DFT results

According to PBE0@PBE, ordered Mg₀.₂₅Zn₀.₇₅O (#8) (ordered Cm structure with 46% unlike-atom pairs) has a theoretical band gap of 3.80 eV. Experimentally, Mg0.25Zn0.75O (alloy, P63mc) has a band gap of 3.83 eV (film, optical absorption). According to revPBE, AgBiO₂ (#15) has a theoretical band gap of 1.23 eV. At the PBE level, CsCl-type thallous bromide shows a theoretical band gap of 1.70 eV. Measurements on TlBr (Pm-3m) find a band gap of 2.68 eV. At the PBEsol level, K₃TaNb₂O₉ (#99) (+3% uniaxial deformation along [110]) shows a theoretical band gap of 1.46 eV. At the HSE06 level, SrSc₂TiO₆ (#155) shows a theoretical band gap of 3.60 eV. According to r2SCAN, ordered In₀.₇₅Ga₀.₂₅N (#6) (under +3.6% shear between [010] and [100]) has a theoretical band gap of 0.31 eV. According to vdW-DF-cx, Ag2Cd (I4/mmm) (+1.5% biaxial strain in the (001) plane, other dimensions held) has a theoretical band gap of 0.00 eV. At the PBE level, SnVGe2 (Pmm2) shows a theoretical band gap of 0.00 eV.